DFT results

* Ti5HfC3 in P31m: DFT (r2SCAN) computed Eg 0.00 eV
* GeO2 in I-4m2: r2SCAN+D3(BJ) (remark: without LO-TO splitting) highest-frequency Γ mode without LO–TO splitting 953 cm^-1 [measured: GeO2 (rutile-type, P42/mnm): highest zone-centre phonon 873 cm⁻¹ (300 K, micro-Raman spectroscopy)]
* WReSe2Te2 in P3m1: SCAN magnetic moment per atom 0.16 μB per atom
* PtNb2 in P4/nmm: PET-OMAD-S (machine-learned potential) formation energy from the elements -0.38 eV per atom
* Ir3Mg2Sb in P-3m1: DFT (PBEsol) (remark: doubtful: the average over energy may be far from the value at the Fermi level itself, and can even change the other way) density of states within about 0.2 eV of the Fermi energy 0.483 states/eV per atom
* LaPt4Zn in P-6m2: PET-MAD-S 1.6 (machine-learned potential) (remark: without LO-TO splitting) highest-frequency Γ mode without LO–TO splitting 221 cm^-1
* NbVAu2 in P4/mmm: DFT (PBEsol) single-crystal elastic constant C13 186.0 GPa, single-crystal elastic constant C33 269.8 GPa, single-crystal elastic constant C44 119.4 GPa, ν (Hill average) 0.348, longitudinal sound velocity vl (polycrystalline) 4.536 km/s, speed of sound (shear waves, polycrystal) 2.192 km/s
* Ti3Nb3Si4 in Amm2: DFT (PBEsol) compression modulus 179 GPa
* CsCl-type RuTi, -4.5% uniaxial strain along [111]: DFT (r2SCAN) (remark: without LO-TO splitting) highest-frequency Γ mode without LO–TO splitting 262 cm^-1
* GeSn3O8 in C2/m, on the lattice of HfSn3O8: hybrid DFT (HSE06) computed minimum direct energy gap 1.968 eV
* Sc3In2N5 in R3m: optPBE-vdW cell volume per atom 15.3 Å3/atom
* ZnIrSr2 in R3m: hybrid DFT (HSE06) cell volume per atom 33.2 Å3/atom
* ZnLaSi in Pmmm: PET-MAD-S 1.6 (machine-learned potential) wavenumber of the lowest-lying optical phonon at the Brillouin zone centre (negative if imaginary) 36.68 cm^-1
* Ge5SiN8 in F-43m: PET-OMat-S (machine-learned potential) formation energy from the elements -0.12 eV per atom
* Ga12Ru3Fe in Amm2, +1.2% biaxial strain in the (001) plane: PET-MAD-S 1.6 (machine-learned potential) wavenumber of the lowest-lying optical phonon at the Brillouin zone centre (negative if imaginary) 61.06 cm^-1
* TaLaBa2Se6 in R-3: DFT (r2SCAN) me* 0.43 mₑ